DFT results

Rb<sub>2</sub>Hf<sub>2</sub>O<sub>5</sub> in P4/mmm, no. 123 by HSE06@PBE → calculated minimum direct energy gap 3.546 eV
SnCdS<sub>2</sub>, two-dimensional (2D) nanosheet by PBE → hole effective mass (harmonic mean over directions) 0.654 m_e
stishovite (SiO<sub>2</sub>) in P4<sub>2</sub>/mnm, no. 136, +0.75% shear deformation between [110] and [001] by PBEsol → elastic strain energy 0.329 meV/atom, shearing stress 1.811 GPa
Cd<sub>2</sub>ZnSe<sub>3</sub> in P3m1, no. 156 by PBE → calculated minimum direct energy gap 0.557 eV [measured: Cd2ZnSe3 (alloy, P63mc): band gap = 1.99 eV (295 K, photoluminescence)]
Pb<sub>6</sub>ZnSe<sub>7</sub> in R-3m, no. 166, [0001] axis strained uniaxially by +1.2% by PBEsol → elastic strain energy 0.588 meV/atom, tension-positive uniaxial stress 0.570 GPa
LiNiO<sub>2</sub> in I4<sub>1</sub>/amd, no. 141 by PBE → magnetization M 0.00 μ_B/atom
PtPdSi<sub>2</sub> in Pmn2<sub>1</sub>, no. 31, ε<sub>biax</sub> = -1% in the (001) plane by PBE → atomic volume 15.1 A^3/atom
rutile SnO<sub>2</sub> in P4<sub>2</sub>/mnm, no. 136, [001] axis strained uniaxially by -0.75% by PBE → average strain perpendicular to the loading direction 0.275 %
TaSSe in P-3m1, no. 164, ordered, space group P-3m1, 25% unlike pairs by PBE+D3(BJ) → D<sub>calc</sub> 8.168 g/cm³, avg. NN distance r<sub>NN</sub> 2.509 angstrom, a-axis length 3.362 angstrom, c lattice constant 24.26 angstrom
ZrWS<sub>8</sub> in P422, no. 89 by PBE → D<sub>calc</sub> 4.564 g/cm³, avg. NN distance r<sub>NN</sub> 2.257 angstrom, a-axis length 5.545 angstrom, c lattice constant 6.290 angstrom, mean bond length between the S site and its 5 nearest neighbours 2.635 angstrom
Si2GeSn in P3m1 by LDA → electronic DOS in a window of about ±0.2 eV centered on the Fermi energy 0.106 states/eV per atom
SnCdGe2N4 in Cm by PBE (remark: doubtful: the gap is so narrow that the bands may be inverted) → CBM effective mass 0.44 m_e
MoSiC<sub>2</sub> in P3m1, no. 156, ε<sub>biax</sub> = +0.75% in the (0001) plane by PBE → atomic volume 11.8 A^3/atom
TaMoC2 in P4/mmm by r²SCAN → electronic DOS in a window of about ±0.2 eV centered on the Fermi energy 0.450 states/eV per atom, avg. Fermi velocity v<sub>F</sub> 7.053 10⁵ m/s
CsCuCl<sub>3</sub> in Pm-3m, no. 221 by PBE+D3 → enthalpy of formation -1.23 eV/atom
TaNbW<sub>2</sub>O<sub>8</sub> in Pm, no. 6 by PBE → electronic DOS in a window of about ±0.4 eV centered on the Fermi energy 0.392 states/eV per atom
La<sub>2</sub>Zr<sub>2</sub>O<sub>7</sub> in Fd-3m, no. 227, under uniaxial strain of -3% in the [110] direction, other dimensions fixed by LDA → calculated bandgap 3.73 eV
CuAu-I ordered InGaAs2 in P-4m2, +0.8% biaxial strain in the (001) plane by CHGNet 0.3.0 (machine-learned potential) (remark: without LO-TO splitting) → highest Γ-point phonon frequency 168 cm^-1
Sn3Ge2C in Imm2 by revTPSS (remark: doubtful: it includes the strain energy of another functional's geometry) → enthalpy of formation 0.33 eV/atom
TiWO<sub>5</sub> in Pm, no. 6, ε<sub>biax</sub> = +2% in the (001) plane by optB88-vdW → hole effective mass (harmonic mean over directions) 1.978 m_e
MgZnO2 in P3m1 by r²SCAN → relative energy vs. the P4mm polymorph 3.00 meV/atom
MnCuCd<sub>2</sub> in P4/mmm, no. 123 by PBE → magnetization M 0.91 μ_B/atom
TiMoTe<sub>4</sub> in P2/m, no. 10 by rev-vdW-DF2 → D<sub>calc</sub> 7.097 g/cm³, avg. NN distance r<sub>NN</sub> 2.751 angstrom, a-axis length 6.317 angstrom, cell length b 3.647 angstrom, c lattice constant 6.644 angstrom, ∠(a, c) of the conventional cell 90.35 degrees
scheelite HfGeO<sub>4</sub> by HSE06@PBE → calculated minimum direct energy gap 6.358 eV